Simulation summary

monoclinic SrLaNiRuO6 (space group Cm)
functional: r2SCAN
mean atomic volume: 12.1 Å3/atom

tetragonal Pt2Si
functional: LDA
mean atomic volume: 15.0 Å3/atom
measured: volume 15.49 Å³/atom (diffraction)

triclinic CsSbCl4 (space group P-1)
functional: vdW-DF3-opt2
mean atomic volume: 31.8 Å3/atom

tetragonal CsAlTe2 (space group I4/mcm)
functional: r2SCAN+rVV10
mean atomic volume: 36.7 Å3/atom

LaPdI (space group P-3m1)
functional: r2SCAN+rVV10
mean atomic volume: 32.4 Å3/atom

orthorhombic TaCo2B4 (space group Immm)
functional: r2SCAN
mean atomic volume: 8.3 Å3/atom

orthorhombic MgSiO3 (space group Pbca)
functional: r2SCAN
mean atomic volume: 10.4 Å3/atom
measured: volume 10.39 Å³/atom (diffraction)

rhombohedral La4PtSe3 (space group R-3m)
functional: r2SCAN+rVV10
mean atomic volume: 28.3 Å3/atom

Sc8Se3S4 (space group C2/m)
functional: r2SCAN
mean atomic volume: 19.7 Å3/atom

monoclinic TlLaP2S6 (space group P21/c)
functional: HSEsol
mean atomic volume: 23.9 Å3/atom

A15 Ti3Pd
functional: r2SCAN
mean atomic volume: 16.1 Å3/atom

hexagonal Rb2TiSi3O9 (space group P63/m)
functional: r2SCAN
mean atomic volume: 13.8 Å3/atom
measured: volume 13.65 Å³/atom (diffraction)